Computed values

Within DFT-PBEsol, La₃Sr₃P₃TeSe₂ (#8) is found to have a longitudinal acoustic velocity (polycrystalline average) of 4.488 km/s, an isotropic aggregate VS of 2.604 km/s and a Debye temperature from elastic constants of 279.1 K.
B1 InN was studied in DFT (LDA), where its V/N equals 12.2 A^3/atom. When InN (P63mc) is measured, the volume is 15.39 Å³/atom (diffraction).
Ta4CN3 (Cmm2) was studied in DFT-r2SCAN, where its resistivity ρ at 300 K equals 25.2 micro-ohm cm.
MgAs₂S₆ (#12) was studied in DFT-PBEsol, where its average distance from the As site to its 5 nearest neighbors equals 2.520 Å.
Cs₂GeCl₅I (#107) was studied in BEEF-vdW, where its compression modulus equals 10 GPa.
Within MACE-MPA-0 (machine-learned potential), InPt₂Zn (#25) (+0.5% biaxial strain in the (010) plane) is found to have a min. optical phonon freq. at Γ (imag. as negative) of 37.83 1/cm.
Within OFR2, Mo₂N (#58) is found to have a N(E) within ~0.2 eV of EF of 0.636 states/eV per atom.
MgCdIn4O8 (F-43m) was studied in DFT (LDA) (remark: doubtful), where its directionally averaged hole effective mass (harmonic mean) equals 6.683 m_0.
ZnSiO₃ ilmenite (-2.25% uniaxial strain along [1-100]) was studied in DFT-HSE06, where its V/N equals 8.9 A^3/atom. Experiment gives unstrained ZnSiO3 (C2/c) a volume of 11.05 Å³/atom (diffraction).
Within PET-OMAD-S (machine-learned potential), Al₂ZrSi (#139) is found to have a G_VRH of 76.26 GPa, a VRH Young's modulus of 185.1 GPa, a C11 of 208.3 GPa, a C12 of 111.8 GPa, a C13 of 29.71 GPa and a C33 of 218.8 GPa.
Within DFT-r2SCAN, ZrLiCsBr₄Cl₂ (#5) is found to have a theoretical VBM–CBM gap of 3.46 eV.
VAlCs₂Te₄ (#5) was studied in PET-OMat-S (machine-learned potential), where its compression modulus equals 9 GPa.
Sc3Co2Zn (P4/mmm) was studied in PBEsol+SOC, where its net magnetization equals 0.00 μB/atom.
Within DFT-PBEsol, Ga₄C₂SSe (#82) is found to have a V/N of 16.2 A^3/atom.
Within DFT-r2SCAN, Ru₃Mo (#194) is found to have a lattice constant a of 5.460 Å, a length of lattice vector c of 4.328 Å, a calculated density of 11.86 g/cc, an avg. NN distance rNN of 2.677 Å and a d_min(Ru–any atom) of 2.677 Å.
Within DFT-r2SCAN, CdCN₂ (#119) is found to have an electron effective mass m* of 0.70 m_0.